DFT results

Formula, Symmetry, Case, Method, Remark, Result, measured
Mg6SeSTe4, P3, -, DFT-LDA, -, ΔHf -1.0 eV/atom, -
TaMoS₄, "P3̄m1, trigonal", -, PBE+D3(BJ), -, mean density of states in a window of roughly ±0.4 eV centred on EF 0.316 states/eV per atom, -
Cs₃CoBr₅, "I4/mcm, tetragonal", -, GGA-PBE, -, volume per atom 42 Å³ per atom, volume = 37.39 Å³/atom (diffraction)
Ta2W2MoN5, P3m1, "+2.4% biaxial strain in the (0001) plane, other dimensions held", GGA-PBE, "doubtful: the k-mesh, or the interpolation on it, may be too coarse", mean density of states in a window of roughly ±0.2 eV centred on EF 0.424 states/eV per atom, -
LaH₂F, "P6/mmm, hexagonal", "ε_[112̄0] = -1%, uniaxial", PW91, -, strain energy per atom 0.668 meV atom⁻¹; tension-positive uniaxial stress -0.970 GPa, -
SrAl₂SnO₆, "I4̄2m, tetragonal", -, r²SCAN, -, volume per atom 10 Å³ per atom, -
HfZrGeO₆, "P3m1, trigonal", -, GGA-PBEsol, -, volume per atom 10 Å³ per atom, -
InAlAsSb, "R3m, rhombohedral", "ε_[0001] = -1.5%, uniaxial", PBE+D3(BJ), -, volume per atom 29 Å³ per atom, -
InGa₃N₄, "P3m1, trigonal", -, GGA-PBEsol, -, calculated band gap 0.3 eV, "InGa3N4 (alloy, P63mc): band gap = 2.55 eV (film, 105 nm, 295 K, optical transmission)"
BaSrIrO₄, "I4mm, tetragonal", "ε_[100] = -1.5%, uniaxial", MACE-MPA-0 (machine-learned potential), -, volume per atom 15 Å³ per atom, -
VNbMo₂O₁₀, "P4mm, tetragonal", -, CHGNet 0.3.0 (machine-learned potential), doubtful: it relaxed to a cell whose proportions differ from the given one's by over 8%; without LO-TO splitting, ω_max(Γ) 772 1/cm, -
cesium manganese iodide (CsMnI₃), "P6₃/mmc, hexagonal", -, DFT-LDA, -, maximum local spin moment 4.168 Bohr magnetons, "ordered moment = 3.7 μB (powder, for Mn, neutron diffraction)"
Ti₅SnP₆, "C2/m, monoclinic", -, r²SCAN, -, mean density of states in a window of roughly ±0.4 eV centred on EF 0.497 states/eV per atom, -
rhombohedral antimony, "R3̄m, rhombohedral", ε_biax = +1.2% in the (0001) plane, PET-OMat-S (machine-learned potential), -, lowest zone-center optical phonon frequency (negative if imaginary) 111.9 1/cm, -
Ga₃N₂P, "Imm2, orthorhombic", -, SevenNet-0 (machine-learned potential), -, volume per atom 15 Å³ per atom, -
zinc-blende niobium nitride, -, -, PW91, -, volume per atom 14 Å³ per atom, NbN (Fm-3m): volume = 10.50 Å³/atom (diffraction)
HfTiSe₂Te₂, -, "free-standing 2D crystal, uniaxially strained in-plane by +2.4%, normal to a shortest lattice vector", SCAN, -, calculated band gap 0.0 eV, -
Fe₄CSi₃, "R3, rhombohedral", -, MACE-MPA-0 (machine-learned potential), -, lowest zone-center optical phonon frequency (negative if imaginary) 156.8 1/cm, -
ScInN₂, "R3̄m, rhombohedral", "biaxially strained by +2% in the (0001) plane, cell otherwise fixed", GW (G0W0 from PBE), -, calculated lowest direct bandgap 2.554 eV, -
bismuth scandate (BiScO₃), "P3m1, trigonal", -, HSE, -, calculated band gap 2.4 eV, -
α-cristobalite silica, "P4₁2₁2, tetragonal", -, GGA-PBEsol, -, static εr 4, "static permittivity = 3.81 (cristobalite, ceramic, microwave frequency)"
CoAuPb₄, "I422, tetragonal", -, GGA-PBEsol, -, volume per atom 23 Å³ per atom, -
TaSiC₂, "Pmm2, orthorhombic", -, rev-vdW-DF2, -, ΔHf 0.4 eV/atom, -
Ba₃HfTi₂O₉, "P4mm, tetragonal", -, r²SCAN+rVV10, -, calculated band gap 2.2 eV, -